Simulation summary

(10-10)-oriented AlPaPt2 surface [P6_3/mmc]
functional: r2SCAN meta-GGA
surface energy: 1.82 J/m²

K2Te2O5 [C2/c]
functional: r2SCAN meta-GGA
formation energy: -1.46 eV per atom

Cu4P8Si [I4_1/a]
functional: DFT (PBEsol)
shear modulus: 58 GPa
Young's modulus: 147 GPa

Ca2Ni2Zn [Immm]
functional: r2SCAN+rVV10
shear modulus: 31 GPa
Young's modulus: 81 GPa

FeNiPt2 [P4/mmm]
functional: r2SCAN meta-GGA
largest atomic moment: 3.48 μB
magnetisation: 1.11 T
size of the spin polarisation at Fermi level: 52 %

Ni2S2Tl [I4/mmm]
functional: r2SCAN meta-GGA
remark: the magnetic order is undecided
largest atomic moment: 1.02 μB
magnetisation: 0.00 T
size of the spin polarisation at Fermi level: 0.00 %
lead of parallel spins over the best other order: -2 meV per magnetic atom

GeVO2 [R-3m]
functional: r2SCAN meta-GGA
formation energy: -1.82 eV per atom

ZnNiGe2O6 [C2/c], (010) surface
functional: the study of adsorption in HSE06+D4 (starting from r2SCAN's structures)
adsorption energy of OH by HSE06+D4: 1.48 eV

Fe3Ni13 [P-6m2]
functional: r2SCAN meta-GGA
net magnetic moment: 1.15 μB per atom

scandium orthovanadate [Cmcm]
functional: HSE06 hybrid DFT
computed least direct gap: 4.71 eV
density: 3.39 g/cm³
energy above competing phases: -25 meV/atom
experiment: ScVO4 (I41/amd): optical gap = 3.49 eV (77 K, lowest band of the luminescence excitation spectrum), density = 3.6 g/cm³

(110)-oriented Ti3P-type GeLa3 surface [P4_2/n]
functional: r2SCAN meta-GGA
surface energy: 0.77 J/m²

germanium(II) telluride [Pnma]
functional: HSE06 hybrid DFT
computed band gap: 0.64 eV
experiment: GeTe (R3m): optical gap = 0.8 eV (crystalline, approximate absorption edge, probably Burstein-shifted above the true gap)

BaP2Sn2 [R-3m]
functional: HSE06 hybrid DFT
computed band gap: 0.17 eV

NaSbSe2 [R-3m], neutral Se vacancy, Se-rich
functional: r2SCAN+rVV10
formation energy: 2.10 eV

Zr3O [R-3c], (01-12) surface
functional: r2SCAN meta-GGA
work function: 3.56 eV

(001)-oriented Li2S4SnZn surface [I-42m]
functional: r2SCAN+rVV10
remark: may be polar
surface energy: 1.38 J/m²

MoO3Y [Pnma]
functional: r2SCANh
net magnetic moment: 0.00 μB per atom

(10-10)-oriented Al3Ge2RhSc3 surface [P-62m]
functional: r2SCAN+rVV10
work function: 3.54 eV

AgCuMgSiTe4 [I-4]
functional: r2SCAN+rVV10
shear modulus: 18 GPa
Young's modulus: 48 GPa

AuGdZn2 [Cmcm]
functional: DFT (PBEsol)
largest atomic moment: 6.98 μB
magnetisation: 1.14 T
size of the spin polarisation at Fermi level: 7 %
lead of parallel spins over the best other order: 6 meV per magnetic atom

(100)-oriented mercury ferrite surface [Fd-3m]
functional: r2SCAN+U+rVV10
remark: may be polar
surface energy: 1.28 J/m²

InSbTe3 [R3m]
functional: vdW-DF3-opt2
remark: without spin-orbit coupling
computed band gap: 0.00 eV

Ba2Ta8O11 [I4/mmm]
functional: r2SCAN meta-GGA
net magnetic moment: 0.00 μB per atom

CrMn2O6Sb [R3]
functional: r2SCAN+U+rVV10
formation energy: -2.04 eV per atom

(310)-oriented Hf2NZr surface [C2/c], slab: large
functional: r2SCAN meta-GGA
adsorption energy of F by r2SCAN: -3.407 eV

(123)-oriented AgRh5Zn6 surface [Immm]
functional: r2SCAN meta-GGA
surface energy: 1.74 J/m²

Mn4Ni15Pd [P4/mmm]
functional: r2SCAN meta-GGA
volume: 11.3 Å³ per atom

GeO5PV [Pna2_1]
functional: HSE06 hybrid DFT
computed least direct gap: 3.16 eV
density: 3.90 g/cm³
energy above competing phases: 142 meV/atom

NbO4Sb [Pbcn]
functional: r2SCAN meta-GGA
electronic permittivity by r2SCAN: 5.36

(20-21)-oriented Al5Sr surface [P6/mmm]
functional: r2SCAN+rVV10
surface energy: 0.95 J/m²

CuAu-type InMg
functional: r2SCAN+rVV10
formation energy: -0.14 eV per atom

BeFe4O32P8Zn7 [P1]
functional: r2SCAN+U
shear modulus: 35 GPa
Young's modulus: 97 GPa